Computed values

According to DD-r2SCANH, tetragonal Ca₂ZrTiO₆ (P4/mmm, #123) has a calculated bandgap energy of 3.7 eV.
According to r2SCAN+D3(BJ), monoclinic C₇H₃IN₄ (P2₁, #4) (pressurized to 1.5 GPa) has a calculated bandgap energy of 2.6 eV.
According to rVV10, C6H2F4 (P21/c) (at 4 GPa) has a calculated bandgap energy of 3.5 eV.
At the M06-HF level, triclinic C₁₄H₄S₁₂ (P1̄, #2) (+3% [010] uniaxial strain) (remark: doubtful: the cells may differ in a second way, such as a distortion that only some of them made, so their differences needn't come from the stated change) shows a calculated bandgap energy of 7.1 eV.
At the DFT-HSE06 level, orthorhombic FeC₄O₄ (Ibam, #72) (+1% [100] uniaxial strain) shows a calculated bandgap energy of 3.1 eV.
According to HSE03, TiO₂-II has a calculated bandgap energy of 3.9 eV. When TiO2 (Pbcn) is measured, the band gap is 3.18 eV (powder, nanostructure, valence-loss EELS and UV-VIS diffuse reflectance).
According to DFT-HSE06, monoclinic Sr₂ZrTiO₆ (C2/m, #12) has a calculated bandgap energy of 4.2 eV.
According to DFT-HSE06, cubic MnAu₂Ga (Fm3̄m, #225) (at the lattice parameters of MnRh₂Ga) has a calculated bandgap energy of 0.0 eV.